According to PBE, Si2CGe (11-20) [#156] (film 3.5 angstroms in thickness) has a surface energy σ of 0.31 J/m^2.
According to PBE, InGaAl2N4 [I-4] has an average volume per atom of 12.1 Å³/atom.
According to MACE-MPA-0+D3(BJ) (machine-learned potential), AlIn2Ga9Se3S9 [P31m] has an incompressibility of 35 GPa.
At the PBE level, HfGeSi2O8 [#47] shows a formation enthalpy of -2.41 eV per atom.
At the PBE level, monoclinic Ga2S3 [#9] shows a unit-cell parameter a of 11.45 Å, a unit cell dimension b of 6.565 Å, a cell length c of 7.149 Å, a theoretical density of 3.400 g/cm3, an average nearest-neighbor distance of 2.287 Å and a cell angle beta (conventional cell) of 121.1 deg. As measured, Ga2S3 (Cc) has a = 11.121, b = 6.409, c = 7.012 Å (powder, synchrotron X-ray diffraction, on the paper's own axes) and a density of 3.7 g/cm³ (monoclinic, 298 K).
At the LAK level, a (11-20) slab of cesium platinum carbide (Cs2PtC2) [#164] (film 5.8 angstroms in thickness) shows an E_vac − E_VBM of 1.04 eV.
At the EAM (force field) level, Co3Ni2Cu [P-3m1] shows a polycrystalline shear modulus in the Voigt-Reuss-Hill approximation of 69.87 GPa, a VRH Young's modulus of 183.8 GPa, an elastic constant C11 of 286.5 GPa, an elastic constant C12 of 118.4 GPa, an elastic constant C13 of 94.24 GPa and an elastic constant C33 of 304.9 GPa.
At the PBE level, a Ta_{Zr} center in hafnium zirconium oxide (HfZrO4) [#50] (substitution level 1/4) (remark: doubtful: it includes the strain energy of another functional's geometry) shows a substitution energy of 3.31 eV.
According to PBEsol, a v_{Ga}^0 center (next to 4 Sb) in Ga2Al3AsSb4 [#8] (30-atom host supercell, chemical potentials taken from the elemental phases) (remark: doubtful) has a formation energy E_f of 2.02 eV.
At the PBEsol level, Sn2GeSi [P3m1] shows a formation enthalpy of 0.18 eV per atom.
At the LDA level, hafnium zirconium nitride (HfZr3N4) [#44] (remark: doubtful: it includes the strain energy of another functional's geometry) shows a formation enthalpy of -2.38 eV per atom.
According to PBE, an As_{N} center in wurtzite AlN [#186] (substitution level 1/18) (remark: doubtful: it includes the strain energy of another functional's geometry) has a substitution energy of 5.26 eV.
According to PBE, a Zn_{In} center in InBP2 [#160] (14.3% Zn doping) has a unit-cell parameter a of 3.624 Å, a cell length c of 18.91 Å, a mean dopant-site bond length (CN = 4) of 2.321 Å and a relative change in mean atomic volume of -3.256 %.
According to PBE+rVV10L, In4AlGa3S4Se4 [Pm] (remark: doubtful: it includes the strain energy of another functional's geometry) has a formation enthalpy of -0.57 eV per atom.
At the PBE level, perovskite YTiO3 (100) (film 8.6 angstroms in thickness) shows a work function φ of 3.20 eV.
At the MS2 level, a sheet of WS2 [P63/mmc] (2 layers) shows an electron effective mass of 0.61 m_0.
According to PBE, the (0001) surface of dhcp Co [P63/mmc] (10.1 Å film) has a density of electronic states g(E) within roughly 0.2 eV on either side of the Fermi level of 0.975 states/eV per atom, a spin polarization ratio near the Fermi energy of -67.55 % and a largest local spin magnetic moment μ_spin of 1.757 Bohr magnetons.
According to PBE+D3(BJ), Mg6SiSnGe [Imm2] has a polycrystalline shear modulus in the Voigt-Reuss-Hill approximation of 43.12 GPa, a VRH Young's modulus of 102.7 GPa, a maximum zone-centre phonon frequency ω_max of the modelled cell of 316.9 cm^-1, an isotropic Poisson ratio (VRH) of 0.190, a polycrystalline P-wave velocity of 6.130 km/s and a S-wave velocity of the polycrystalline material of 3.791 km/s.
According to PBEsol, a neutral Al vacancy in In2AlSb3 [I-4m2] (30-atom cell, from the pure elements) has a formation energy E_f of 2.28 eV.
According to PBEsol, a Si_{Ge} center in a sheet of Sb2Ge3O9 (substitution level 1/6) has an EA of 2.33 eV.
At the PET-OMat-S (machine-learned potential) level, SnGeTe2 [#8] shows a formation enthalpy of -0.19 eV per atom.
At the rev-vdW-DF2 level, a nanosheet of LiOH [#129] (1-layer slab) shows a theoretical E_g (direct) of 3.681 eV.
At the WC level, a sheet of TaWS4 shows a density of electronic states g(E) within roughly 0.4 eV on either side of the Fermi level of 0.411 states/eV per atom.
According to PBEsol, a Sn_{Bi} center in lithium niobium bismuth oxide (Li2NbBiO6) [#148] (14.3% Sn doping) has a unit-cell parameter a of 5.208 Å, a cell length c of 14.28 Å, a mean dopant-site bond length (CN = 6) of 2.069 Å and a relative change in mean atomic volume of -0.360 %.